Calculated properties

hexagonal ordered Ta₀.₅Nb₀.₅C (P6̄m2) | PET-OMat-S (machine-learned potential) | average volume per atom 11.6 Å^3/atom
MoSSe, two-dimensional (2D) nanosheet | HSE06 | calculated lowest direct band-gap energy E_dir 2.078 eV
AlN (Fm-3m) | LDA | ⟨ε_∞⟩ 5.048 | polarization-averaged long-wavelength refractive index 2.247 | birefringence Δn (n_e − n_o) 0.000; vs experiment: AlN (P63mc): electronic permittivity 4.6, refractive index 2.15 (at 413.3 nm)
chalcopyrite LiGaSe₂ | PBE | Debye temperature from elastic wave velocities 242.2 K
ScPO4 (I-4) | revPBE+D3(BJ)-ATM (remark: doubtful) | hole effective mass (harmonic mean over directions) 3.799 m_e
tetragonal Al₃P₂As (I4̄m2) | MACE-MPA-0+D3(BJ) (machine-learned potential) (remark: without LO-TO splitting) | highest Γ-point phonon frequency 439 cm-1
rhombohedral Co₂PdNi₄ (R3̄m), +2.4% biaxial strain in the (0001) plane, other dimensions held | PBE | density of electronic states g(E) within roughly 0.2 eV on either side of the Fermi level 1.470 states/eV per atom | spin polarisation of the electronic states near the Fermi level -76.23 % | maximum atom-resolved spin moment 1.847 μB | total energy per atom referenced to zero strain 17.68 meV/atom | avg. in-plane stress (+ = tension) 9.639 GPa
rhombohedral ordered Cd₀.₂Mg₀.₈S (R3m) | PBEsol | electron effective mass m* 0.24 m_e
orthorhombic NaTlZn₂F₆ (Pmm2) | PBE | bulk modulus 68 GPa
Sb2OTe2, sheet, -1.5% biaxial strain in its plane | HSE06@PBE | EA 3.56 eV
trigonal MgCd₅S₆ (P31m), +3% uniaxial strain along [0001] | GLLB-SC | electron effective mass m* 0.20 m_e
trigonal B₂NP (P3m1) | LDA | formation energy from the elements -0.42 eV per atom
trigonal ordered NbS₁.₅Se₀.₅ (P3m1), at 1.5 GPa | r²SCAN+D3(BJ) | density of electronic states g(E) within roughly 0.2 eV on either side of the Fermi level 0.856 states/eV per atom
PtNi3Ge2Si2 (Pm), +3% biaxial strain in the (001) plane | PBEsol | unit cell dimension a 5.480 angstrom | b-axis length 3.560 angstrom | unit-cell parameter c 5.586 angstrom | mass density 8.726 g/cm^3 | average distance from each atom to its closest neighbor 2.338 angstrom | shortest Si–X distance (X in the first shell) 2.248 angstrom
tetragonal RhCo₂Al₆ (P4/mmm), at 4 GPa | PBE | unit cell dimension a 4.115 angstrom | unit-cell parameter c 8.064 angstrom | mass density 4.654 g/cm^3 | average distance from each atom to its closest neighbor 2.444 angstrom | average nearest-neighbor distance at the 10-coordinate Rh site 2.547 angstrom
TiW2MoS8 (P3m1), +1.5% uniaxial strain along [11-20] | PBE+D3(BJ) | unit cell dimension a 3.185 angstrom | unit-cell parameter c 23.94 angstrom | mass density 6.006 g/cm^3 | average distance from each atom to its closest neighbor 2.403 angstrom | shortest W–X distance (X in the first shell) 2.407 angstrom | maximum distance from W to its first-shell neighbors 2.421 angstrom
hexagonal ScAgSn (P6̄2m) | r²SCAN | density of electronic states g(E) within roughly 0.2 eV on either side of the Fermi level 0.189 states/eV per atom
orthorhombic RbFeHfF₇ (Cmcm) | r²SCAN | maximum atom-resolved spin moment 3.730 μB
tetragonal RuPt₂Ni (P4/mmm) | PBEsol | density of electronic states g(E) within roughly 0.2 eV on either side of the Fermi level 1.531 states/eV per atom
3R-MoS2 (R3m) | r²SCAN+rVV10 | average volume per atom 18.0 Å^3/atom; vs experiment: volume 17.61 Å³/atom (diffraction)
In3Ga4P7 (R3m), -4.5% biaxial strain in the (0001) plane, other dimensions held | PBEsol | calculated energy band gap 0.72 eV
tetragonal In₅AlP₆ (P4̄m2) | GFN1-xTB (tight binding) | lowest zone-centre optic mode frequency (negative when imaginary) 43.18 cm-1
zinc-blende BP | GW (G0W0@PBE) | calculated lowest direct band-gap energy E_dir 4.270 eV; vs experiment: BP (F-43m): smallest direct gap 4.25 eV (film, photo- and electroreflectance)
hexagonal Na₃Bi (P6₃/mmc) | PBEsol | mass density 3.782 g/cm^3 | average distance from each atom to its closest neighbor 3.163 angstrom | unit cell dimension a 5.411 angstrom | unit-cell parameter c 9.628 angstrom | average nearest-neighbor distance at the 11-coordinate Bi site 3.351 angstrom; vs experiment: density 3.7 g/cm³ (X-ray density), a = 5.448 Å (X-ray diffraction)
trigonal Cu₂ZnSnO₄ (P3̄m1), -0.8% biaxial strain in the (0001) plane | rigid-ion Morse (force field) | average volume per atom 13.0 Å^3/atom
Ge4TeSe3 (R3m), at 4 GPa | PBEsol | lowest zone-centre optic mode frequency (negative when imaginary) 38.22 cm-1
monoclinic Na₄SnO₃ (Cc) | r²SCAN | electron effective mass m* 1.35 m_e
trigonal Cd₃Hg₂ZnTe₆ (P3m1) | r²SCAN | formation energy from the elements -0.42 eV per atom
rutile VO2 (P42/mnm), +2% biaxial strain in the (001) plane | PBEsol | net spin moment 0.32 μB per atom
forsterite (Mg2SiO4) (Pnma), +0.8% uniaxial strain along [100] | PBEsol | hole effective mass (harmonic mean over directions) 2.150 m_e | total energy per atom referenced to zero strain 0.262 meV/atom | tension-positive uniaxial stress 1.303 GPa
orthorhombic TlGaSeTe (Fmmm) | PBE | average volume per atom 30.3 Å^3/atom
cubic LaAlO₃ (Pm3̄m), +4.5% biaxial strain in the (111) plane | PBE (remark: doubtful) | hole effective mass (harmonic mean over directions) 0.968 m_e